DFT results

| Compound | Space group | Case | Theory | Calculated direct band gap [eV] | observed |
|---|---|---|---|---|---|
| orthorhombic lead titanate | Amm2 | - | GW (G0W0@PBE) | 4.361 | - |
| orthorhombic MgZn2Se3 | Imm2 | uniaxially strained by +1.5% along [001] | HSE06@PBE | 2.632 | - |
| hexagonal WMoS4 | P-6m2 | +2% (0001) biaxial strain | rev-vdW-DF2 | 1.333 | unstrained WMoS4 (alloy, P63/mmc): smallest direct gap = 1.85 eV (photoluminescence) |
| tetragonal barium indium niobate | P4/mmm | (001)-plane biaxial strain: +1%, cell clamped out of plane | vdW-DF2 | 1.324 | - |
| Al2TaNbO8 | Cm | - | DFT-PBEsol | 3.896 | - |
| trigonal K2BiAsSnS6 | P3 | - | MS2 | 1.865 | - |
| reidite (ZrSiO4) | I41/a | +1% biaxial strain in the (001) plane | mBJ | 5.110 | - |
| pyrite-type MgTe2 | Pa-3 | +1.5% biaxial strain in the (111) plane | DFT-PBE | 1.174 | - |
| rhombohedral LiInHf2O6 | R3 | - | PBE0@PBE | 6.656 | - |
| diamond-structure silicon | - | P = 8 GPa | DFT-PBE | 2.586 | Si (Fd-3m) at ambient pressure: smallest direct gap = 3.4 eV (300 K) |
| tetragonal GaAlSb2 | P-4m2 | - | DFT-PBEsol | 0.286 | - |
| orthorhombic PbSiO4 | Cmmm | keeping the HfSiO4 lattice | DFT-HSE06 | 2.080 | - |
| M'-yttrium tantalate | P2/c | +3% (100) biaxial strain | mBJ | 5.571 | unstrained YTaO4 (C2/c): band gap = 5.0 eV (transmittance) |
| trigonal B2CS | P3m1 | - | rev-vdW-DF2 | 3.803 | - |
| WSeTe | - | 2D sheet | DFT-PBE | 1.348 | - |
| monoclinic HfSi2O6 | C2 | - | HSE03 | 6.673 | - |